First-principles data

| crystal | space group | theory | modulus of rigidity (G) [GPa] | Young's modulus [GPa] | Poisson's ratio ν | mass density [g/cc] | bulk modulus (K) [GPa] | universal anisotropy index A^U | experiment |
|---|---|---|---|---|---|---|---|---|---|
| C12H8CoN4O2 | P21/c | r2SCAN+rVV10 | 13.6 | 34.8 | 0.28 | 1.80 | 14.1 | 10 | - |
| Rh4ScLa2As3 | P-4m2 | r2SCAN | 42.3 | 115 | 0.36 | 8.41 | 133 | 0.57 | - |
| Mg3Rh4Ge | P4/mmm | r2SCAN | 82.9 | 210 | 0.27 | 8.12 | 152 | 0.02 | - |
| Zn3Cu2Nb | P4/mmm | r2SCAN | 61.8 | 162 | 0.31 | 8.49 | 144 | 1.9 | - |
| Ni5Pt | P4/mmm | r2SCAN | 96.8 | 254 | 0.31 | 11.8 | 221 | 0.79 | - |
| Ca2Au2In3Al | Cm | r2SCAN | 38.3 | 96.6 | 0.26 | 7.75 | 66.6 | 0.44 | - |
| LaMn4Si2 | Cmmm | r2SCAN | 65.6 | 155 | 0.18 | 5.54 | 81.4 | 0.40 | - |
| Al5GaRu6 | Immm | r2SCAN | 115 | 295 | 0.28 | 8.44 | 223 | 0.20 | - |
| Cr4YC4 | I4/m | r2SCAN | 108 | 275 | 0.27 | 5.89 | 200 | 0.22 | - |
| HfCuGa | P63/mmc | r2SCAN | 80.0 | 202 | 0.26 | 10.8 | 140 | 0.23 | - |
| Ni4PdPt3 | P4mm | r2SCAN | 92.9 | 245 | 0.32 | 14.8 | 224 | 0.67 | - |
| Mo3NaRbO10 | Pnma | r2SCAN | 19.7 | 50.5 | 0.28 | 4.12 | 31.0 | 2.5 | - |
| FeKCs2F6 double perovskite | - | r2SCAN+U | 19.9 | 51.1 | 0.29 | 4.26 | 40.0 | 0.44 | - |
| ordered Mg0.8Hg0.2S | R3m | r2SCAN | 19.3 | 52.2 | 0.35 | 3.26 | 59.4 | 1.3 | - |
| Ir4Ca3Ge13 | Pm-3n | r2SCAN | 61.4 | 155 | 0.26 | 8.23 | 108 | 0.13 | - |
| L12 Mn3Ge | Pm-3m | r2SCAN | 67.6 | 160 | 0.18 | 7.14 | 83.8 | 0.33 | Mn3Ge (hexagonal kagome, antiferromagnetic, P63/mmc): bulk modulus = 65.9 GPa (single crystal, 300 K, resonant ultrasound spectroscopy) |